{"compound": "Al2MgGeO6", "space_group": "P-3m1", "system": "(0001) plane strained biaxially by -1.6%", "method": "HSE06+D3", "lattice parameter a [Å]": 2.901, "length of lattice vector c [Å]": 14.16, "density ρ [g/cc]": 3.970, "average nearest-neighbor distance [Å]": 1.808, "minimum first-shell coordination distance d_min of Al [Å]": 1.683, "longest Al–neighbour distance in the first coordination sphere [Å]": 1.785}
{"compound": "Sc4Mn2Fe2Si3Ge", "space_group": "Pm", "system": "+3% biaxial strain in the (010) plane", "method": "r²SCAN", "lattice parameter a [Å]": 6.878, "lattice parameter b [Å]": 3.694, "length of lattice vector c [Å]": 7.905, "density ρ [g/cc]": 4.615, "average nearest-neighbor distance [Å]": 2.581, "minimum first-shell coordination distance d_min of Ge [Å]": 2.532}
{"compound": "Si3GeC4", "space_group": "Cm", "system": "Cm-type order, 42% pairs of dissimilar atoms", "method": "r²SCAN", "lattice parameter a [Å]": 21.12, "lattice parameter b [Å]": 3.114, "length of lattice vector c [Å]": 5.392, "density ρ [g/cc]": 3.970, "average nearest-neighbor distance [Å]": 1.893, "β (conventional cell) [degrees]": 104.8}
{"compound": "Pt2Sn2VS10", "space_group": "P-3m1", "method": "r2SCAN+D3(BJ)", "lattice parameter a [Å]": 3.552, "length of lattice vector c [Å]": 27.67, "density ρ [g/cc]": 5.489, "average nearest-neighbor distance [Å]": 2.455}
{"compound": "BiAuOS", "space_group": "Cmme", "method": "r²SCAN", "lattice parameter a [Å]": 5.650, "lattice parameter b [Å]": 5.671, "length of lattice vector c [Å]": 9.215, "density ρ [g/cc]": 10.21, "average nearest-neighbor distance [Å]": 2.368, "minimum first-shell coordination distance d_min of Bi [Å]": 2.349}
{"compound": "FeCaSi2", "space_group": "Cmcm", "system": "P = 5 GPa", "method": "PBEsol", "lattice parameter a [Å]": 4.059, "lattice parameter b [Å]": 16.32, "length of lattice vector c [Å]": 3.828, "density ρ [g/cc]": 3.983, "average nearest-neighbor distance [Å]": 2.423, "minimum first-shell coordination distance d_min of Fe [Å]": 2.231}
{"compound": "hexagonal C40 titanium disilicide", "method": "r²SCAN", "lattice parameter a [Å]": 4.705, "length of lattice vector c [Å]": 6.562, "density ρ [g/cc]": 4.119, "average nearest-neighbor distance [Å]": 2.564, "minimum first-shell coordination distance d_min of Ti [Å]": 2.586, "longest Ti–neighbour distance in the first coordination sphere [Å]": 2.758, "measured": "TiSi2 (C54, Fddd): density 4.04 g/cm³; TiSi2 (P6422): a = 4.71, c = 6.53 Å (film, convergent-beam electron diffraction with pattern matching)"}
{"compound": "H2VO3", "space_group": "C2/c", "system": "ferromagnetic order", "method": "r2SCAN+D3(BJ)", "lattice parameter a [Å]": 10.43, "length of lattice vector c [Å]": 6.012, "density ρ [g/cc]": 3.386, "β (conventional cell) [degrees]": 124.3, "measured": "H2VO3 (duttonite, C2/c): density 3.24 g/cm³ (calculated from X-ray cell)"}
{"compound": "HgMgCa2As4", "space_group": "I-4m2", "method": "r²SCAN", "lattice parameter a [Å]": 4.084, "length of lattice vector c [Å]": 21.77, "density ρ [g/cc]": 5.533, "average nearest-neighbor distance [Å]": 2.855}
{"compound": "Y2TaCo2", "space_group": "Immm", "system": "+1.5% biaxial strain in the (001) plane", "method": "r²SCAN", "lattice parameter a [Å]": 3.868, "lattice parameter b [Å]": 5.567, "length of lattice vector c [Å]": 9.048, "density ρ [g/cc]": 8.124, "average nearest-neighbor distance [Å]": 2.655, "minimum first-shell coordination distance d_min of Ta [Å]": 2.483}
{"compound": "Mo12AlTi", "space_group": "P2/m", "system": "P = 6 GPa", "method": "r²SCAN", "lattice parameter a [Å]": 6.829, "lattice parameter b [Å]": 4.407, "length of lattice vector c [Å]": 7.634, "density ρ [g/cc]": 9.555, "average nearest-neighbor distance [Å]": 2.654, "minimum first-shell coordination distance d_min of Mo [Å]": 2.633}
{"compound": "In2ZnGeO6", "space_group": "R3", "system": "-0.8% strain applied along the [0001] axis", "method": "HSE06", "lattice parameter a [Å]": 5.280, "length of lattice vector c [Å]": 13.89, "density ρ [g/cc]": 6.888, "average nearest-neighbor distance [Å]": 1.961, "minimum first-shell coordination distance d_min of In [Å]": 2.110, "longest In–neighbour distance in the first coordination sphere [Å]": 2.244}
{"compound": "NiPdMn", "space_group": "C2/m", "system": "P = 7.5 GPa", "method": "r²SCAN", "lattice parameter a [Å]": 9.290, "lattice parameter b [Å]": 2.779, "length of lattice vector c [Å]": 6.307, "density ρ [g/cc]": 9.512, "average nearest-neighbor distance [Å]": 2.501, "minimum first-shell coordination distance d_min of Mn [Å]": 2.452}
{"compound": "GaBSbAs", "space_group": "Pmm2", "method": "r²SCAN", "lattice parameter a [Å]": 3.811, "lattice parameter b [Å]": 3.854, "length of lattice vector c [Å]": 5.599, "density ρ [g/cc]": 5.598, "average nearest-neighbor distance [Å]": 2.294}
{"compound": "Ag3Mo5", "space_group": "C2/m", "method": "r²SCAN", "lattice parameter a [Å]": 9.830, "lattice parameter b [Å]": 4.484, "length of lattice vector c [Å]": 6.378, "density ρ [g/cc]": 10.28, "average nearest-neighbor distance [Å]": 2.601, "β (conventional cell) [degrees]": 112.6}
{"compound": "AlGaInSb3", "space_group": "Cm", "method": "PBEsol", "lattice parameter a [Å]": 5.539, "lattice parameter b [Å]": 5.544, "length of lattice vector c [Å]": 10.71, "density ρ [g/cc]": 6.030, "average nearest-neighbor distance [Å]": 2.735}